{"formula": "ZnAl2O4 spinel", "case": "+1.2% biaxial strain in the (001) plane", "xc": "SevenNet-0 (machine-learned potential)", "volume [A^3/atom]": 9.9, "expt.": "unstrained ZnAl2O4 (Fd-3m): volume 9.46 Å³/atom (diffraction)"}
{"formula": "Ga3Se2S", "sg": "Cm", "xc": "PET-OMat-S+D3(BJ) (machine-learned potential)", "volume [A^3/atom]": 23.6}
{"formula": "RuW7", "sg": "Im-3m", "xc": "r²SCAN", "volume [A^3/atom]": 15.5}
{"formula": "Mg2Er3Cr13", "sg": "R-3m", "xc": "GGA-PBE", "volume [A^3/atom]": 15.1}
{"formula": "Pb2BiTaO6", "sg": "R-3", "case": "+2% uniaxial strain along [11-20]", "xc": "MACE-MPA-0 (machine-learned potential)", "volume [A^3/atom]": 15.7}
{"formula": "LiBiF4", "sg": "R-3m", "xc": "PET-MAD-S 1.6+D3(BJ) (machine-learned potential)", "volume [A^3/atom]": 13.4, "expt.": "LiBiF4 (I41/a): volume 13.25 Å³/atom (diffraction)"}
{"formula": "TaVH", "sg": "Cm", "case": "+1% biaxial strain in the (001) plane", "xc": "MACE-MPA-0 (machine-learned potential)", "volume [A^3/atom]": 11.5}
{"formula": "AuTe2Cl", "sg": "Cmcm", "case": "at 0.5 GPa", "xc": "PET-OMat-S (machine-learned potential)", "volume [A^3/atom]": 27.8, "expt.": "AuTe2Cl (Cmcm) at ambient pressure: volume 26.16 Å³/atom (diffraction)"}